1. N2OTi2 (space group Cmc21), (010) surface, d_slab = 6.1 Å: DFT (PBE) ionization potential (IP) 4.81 eV
2. Pd: PET-OMAD-S (machine-learned potential) mean atomic volume 14.5 Å3/atom [observed: volume 14.75 Å³/atom (diffraction)]
3. Se4TaW (space group C2/m), nanosheet, 2L: rVV10 calculated bandgap energy 0.00 eV
4. InS, nanosheet: hybrid DFT (HSE06) ionization potential (IP) 6.25 eV